First-principles data

| Formula | Space group | System | experiment | Method | Remark | Result |
|---|---|---|---|---|---|---|
| zinc blende Si0.5Ge0.5 | - | - | - | PET-MAD-S 1.6 (machine-learned potential) | - | aggregate shear-wave velocity VS 3.485 km s⁻¹; Debye temperature ΘD from the average sound velocity 414.7 K |
| ordered TiS0.5Se1.5 | - | ultrathin sheet, in-plane uniaxial ε = +0.75%, ⊥ shortest lattice translation | - | LDA | doubtful | DOS near EF (about ±0.2 eV) 0.247 states/eV per atom |
| NbReS2Se2 | #187 | uniaxially strained by +2% along [1-100], zero transverse strain | - | r2SCAN+D3(BJ) | - | DOS near EF (about ±0.2 eV) 0.661 states/eV per atom; E_strain 3.487 meV per atom; uniaxial normal stress (compression negative) 2.903 GPa |
| face-centered cubic Rh | - | - | volume 13.75 Å³/atom (diffraction) | optB88-vdW | - | atomic volume 14.1 Å³ per atom |
| ordered Ga0.5Al1.5O3 | #148 | R-3-ordered, unlike-pair fraction 50% | - | MACE-MPA-0 (machine-learned potential) | - | ΔE relative to the R3 configuration 3.217 meV per atom |
| rock-salt InN | Fm-3m | - | - | PBE | - | G_VRH 95.23 GPa; Hill-averaged Young's modulus 238.2 GPa; elastic modulus C11 251.8 GPa; elastic modulus C12 113.2 GPa; elastic modulus C44 117.8 GPa; VRH Poisson's ratio 0.251 |
| Ni7Ge2Si2 | #156 | - | - | PET-OMat-S (machine-learned potential) | without LO-TO splitting | top zone-centre optical mode 384 cm-1 |
| Zr5C2N3 | #166 | - | - | PET-OMat-S (machine-learned potential) | - | formation enthalpy -1.48 eV/atom |
| ordered SnS0.5Se0.5 | #59 | - | - | PBEsol | - | atomic volume 24.8 Å³ per atom |
| AsSbSeTe2 | R3m | - | - | PET-MAD-S 1.6+D3(BJ) (machine-learned potential) | - | bulk modulus B 30 GPa |
| ordered AlTe0.5Se0.5 | #160 | - | - | r2SCAN | - | hole eff. mass (directional harmonic avg.) 0.378 m_0 |
| Si2CN4 | Aea2 | +2% biaxial strain in the (001) plane | - | GFN1-xTB (tight binding) | - | atomic volume 14.7 Å³ per atom |